ordered As$_{0.5}$P$_{1.5}$Ga$_{0.5}$Al$_{0.5}$ (P3m1, trigonal) / PBEsol / D(E) averaged from about 0.2 eV below to about 0.2 eV above E$_F$: 0.205 states/eV per atom
ordered W$_{0.5}$Mo$_{0.5}$O$_3$, two-dimensional structure, uniaxial Δa/a$_0$ = +2.4% at fixed transverse dimensions, with a the shortest lattice vector / HSE06@PBE / theoretical energy gap: 2.74 eV
HfSiC2 (P63mc) / PBEsol / conduction-band effective mass: 0.90 mₑ
CdSeSnTe (P$\bar{6}$m2, hexagonal) / rev-vdW-DF2 / atomic volume: 36.6 A^3/atom
AlAs / PBEsol / atomic volume: 22.9 A^3/atom [expt.: volume = 22.67 Å³/atom (diffraction)]
BaO$_6$SnTi$_2$ (Amm2, orthorhombic) / B3LYP / theoretical E$_g$ (direct): 2.703 eV
pyrochlore Y2Hf2O7 (Fd-3m) / HSE06 / theoretical E$_g$ (direct): 4.955 eV
TiFe (Pm-3m) / TPSS / atomic volume: 12.6 A^3/atom [expt.: volume = 13.18 Å³/atom (diffraction)]
ordered Si$_{0.5}$Ge$_{0.5}$ (P6$_3$/mmc, hexagonal) / AM05 / D(E) averaged from about 0.2 eV below to about 0.2 eV above E$_F$: 0.342 states/eV per atom / Fermi-surface average of v$_F$: 11.72 10⁵ m/s / relative energy vs. the sphalerite-type polymorph: 253.9 meV atom⁻¹
ordered SrHf$_{0.5}$Zr$_{0.5}$O$_3$ (C2/m, monoclinic) / HSE06@PBE / theoretical energy gap: 5.68 eV
CuTe2Br (P21/c) / HSEsol / theoretical energy gap: 1.32 eV [expt.: optical gap = 1.2 eV (single crystal, 298 K, spectral reflectance)]
ordered AlTa$_{0.5}$Nb$_{0.5}$O$_4$ (Cm, monoclinic), biaxially strained by +1.5% in the (001) plane / WC / conduction-band effective mass: 1.54 mₑ
LaO$_3$Y (R$\bar{3}$c, rhombohedral) / PW91 / heat of formation: -3.53 eV per atom
O$_4$SiTi (P2, monoclinic), +1.6% uniaxial strain parallel to [010] / HSE06 / theoretical energy gap: 5.72 eV
4H-SiC (P63mc), started as P63mc / PBEsol / energy relative to the R3m phase: -747.3 meV atom⁻¹
ScBi2FeO6 (R3), -1% biaxial strain in the (0001) plane / PBEsol+U (remark: doubtful) / conduction-band effective mass: 2.39 mₑ